Computed values

GW (G0W0 from r²SCAN) predicts that aluminum monoxycarbide (R-3m, no. 166) (start: r²SCAN) has a theoretical E_gap of 2.30 eV.
r2SCAN gives ordered Sc0.125Ga0.875N (Cm, no. 8) an elastic shear modulus of 95 GPa and a tensile modulus of 244 GPa.
r2SCAN gives Co4Al5Si (P3m1, no. 156) an E_form of -0.39 eV atom⁻¹.
r2SCAN gives a (110)-oriented surface of distrontium cerate (Pbam, no. 55) a γ_surf of 1.05 J m⁻².
r²SCAN+U predicts that MnZrO3 (R3c) has an E_form of -3.06 eV atom⁻¹.
HSE06 gives calcium zirconium borate (R-3, no. 148) a volume per atom of 11.4 Å³ per atom.
HSE06 gives chalcopyrite zinc tin phosphide (I-42d, no. 122) a theoretical lowest direct bandgap of 1.73 eV and a theoretical band gap including spin-orbit coupling of 1.70 eV. When it is measured, the band gap is 1.68 eV and the band gap is 1.45 eV (chalcopyrite).
r²SCAN+rVV10 gives gadolinium(III) iodide (C2/m, no. 12) a largest atomic magnetic moment of 7.01 μB, a net magnetization of 0.00 T and a FM stabilisation energy against the most favourable competing order of -1 meV per magnetic atom.